When rutile MgF2 [P42/mnm, no. 136] is calculated with HSEsol (remark: of the electrons alone, at long wavelengths), the refractive index n is 1.39 and the optical birefringence is 0.0121. Experimentally, MgF2 (P42/mnm) has a refractive index of 1.389 (polycrystal, at 587.6 nm, hot-pressed) and a size of the birefringence of 0.012 (single crystal, green light, optically positive). When wurtzite AlN [P63mc] is calculated with BEEF-vdW, the calculated band gap is 4.24 eV. Experimentally, it has a band gap of 6.2 eV (2H, 300 K). When monoclinic NiPS3 [C2/m, no. 12] is calculated with vdW-DF-cx, the Ni spin moment is 1.05 μB. When NiPS3 (C2/m) is measured, the ordered moment is 1.05 μB (for Ni, by neutron diffraction). We ran r2SCANh on chalcopyrite CdGeP2 and found that its lattice parameter a is 5.750 Å and its lattice constant c is 10.799 Å. As measured, it has a = 5.741, c = 10.775 Å. We ran RPBE on GdAlO3 perovskite [Pnma] and found that its c33 is 334 GPa, its c44 is 123 GPa and its c66 is 138 GPa. We ran rev-vdW-DF2 on tetragonal Fe2Ge3 [P-4c2, no. 116] and found that its Fe spin moment is 0.00 μB. We ran revPBE on trigonal Ta2MgBa3O9 [P-3m1, no. 164] and found that its ion-clamped dielectric constant is 4.51. We ran rVV10 on SrIn2As2 [P63/mmc] and found that its calculated band gap is 0.00 eV.